- cubic VBaO3: r2SCAN volume 12 A^3/atom
- CuRb5O2S [#123]: r2SCAN+rVV10 magnetic moment per atom 0.0 μB/atom
- OsLaBa2O6 [#148]: HSE06 calculated bandgap energy 2.1 eV
- BeHPO4·5H2O [P1]: r2SCAN+rVV10 volume 10 A^3/atom
- AlRh2Np [#139]: r2SCAN modulus of rigidity 27.4 GPa, Young's modulus 78 GPa
- CdZrO3 [R3c]: r2SCAN calculated bandgap energy 3.2 eV
- ZnPdRb4Sb2 [#12]: TASK calculated TASK band gap indirectness (E_dir − Eg) 0.00 eV
- Th2O3I2 [#164]: r2SCAN+rVV10 magnetic moment per atom 0.0 μB/atom
- Cs3OCl [#63], gap: HSE06: the Bethe-Salpeter equation (on r2SCAN's bands) Eb^BSE (lowest singlet exciton) 0.628 eV, energy of the lowest singlet exciton relative to the lowest triplet 17.4 meV
- Lu3TaO7 [P-1]: r2SCAN, harmonic minimum optical phonon frequency at q = 0 (r2SCAN, imaginary given as negative) 56 cm⁻¹, r2SCAN frequency of the highest-lying Γ phonon before the LO-TO correction 915 cm⁻¹, lowest cell-doubling phonon frequency (r2SCAN, negative if imaginary) -45 cm⁻¹, frequency of the leading phonon instability in r²SCAN (negative, 0 if no mode is unstable) -45 cm⁻¹, highest phonon frequency calculated with r2SCAN 915 cm⁻¹
- TaRhSn [F-43m]: r2SCAN with spin-orbit coupling signed inversion gap at the r2SCAN level (positive if normal, negative if inverted) 1.45 eV
- MnCaF5 [#15]: r2SCAN+rVV10 heat of formation -3.5 eV/atom
- Mn2Lu2Si2C [#12]: r2SCAN crystal density 8.10 g/cm3, signed distance to the hull of all other phases (positive above) -36 meV per atom, cohesive energy of the solid 5.22 eV/atom, N(EF) 0.43 per eV per atom
- Ba2FeO3Br [P4/nmm]: r2SCAN+U calculated direct band gap 2.85 eV
- Li3BN2 (lithium nitridoborate) [#12]: r2SCANh calculated direct band gap 5.12 eV, crystal density 1.80 g/cm3, signed distance to the hull of all other phases (positive above) 19 meV per atom; vs experimental value: Li3BN2 (α, tetragonal, P42212): density = 1.747 g/cm³ (calculated from X-ray cell)
- Cr3MgO6 [#146]: r2SCAN+rVV10 heat of formation -2.5 eV/atom
- Te2SO7 [Pmn21]: r2SCAN+rVV10 crystal density 4.65 g/cm3, signed distance to the hull of all other phases (positive above) -45 meV per atom, cohesive energy of the solid 4.07 eV/atom; vs experimental value: density = 4.61 g/cm³ (calculated from X-ray cell)
- PdRb3F5 [#127]: r2SCAN magnetic moment per atom 0.0 μB/atom
- SnFeF5 [#79], transition: Néel: r2SCAN+U fit to orders, Monte Carlo T_N (fit to magnetic configurations) 57 K
- Hg3Se2Br2 [#199]: HSE06 calculated direct band gap 2.65 eV; vs experimental value: Hg3Se2Br2 (C2/m): band gap = 2.22 eV (direct)
- OsNiLiO4 [#74]: r2SCAN+U largest local moment 1.60 Bohr magnetons, magnetization 0.14 T, Fermi-level spin polarization magnitude 18 %, min(E_non-FM) − EFM -86.3 meV per magnetic atom
- Pt2BaB2 [#70]: r2SCAN volume 17 A^3/atom
- Zr6RuSi2 [I4/m]: r2SCAN heat of formation -0.6 eV/atom
- RuP3 [#2]: HSE06 calculated direct band gap 1.75 eV
- Bi2MgBa5Sb2 [#8]: HSE06 calculated bandgap energy 1.2 eV
- Eu2Li2H5F [#123]: r2SCAN volume 11 A^3/atom
- RaP2F12 [#5]: r2SCAN+rVV10 crystal density 4.22 g/cm3, cohesive energy of the solid 4.47 eV/atom
- CaNiC2 [P41]: PBE volume 13 A^3/atom
- SrGe2 (strontium digermanide) [#164]: PBE volume 26 A^3/atom; vs experimental value: volume = 25.11 Å³/atom (diffraction)
- Te2O2F8 [#2]: r2SCAN+D4 crystal density 4.32 g/cm3, signed distance to the hull of all other phases (positive above) 26 meV per atom
- B5Se9Cl3 [#1]: r2SCAN+rVV10 heat of formation -0.4 eV/atom
- CdPd3S4 [Pm-3n]: r2SCAN modulus of rigidity 27 GPa, Young's modulus 75 GPa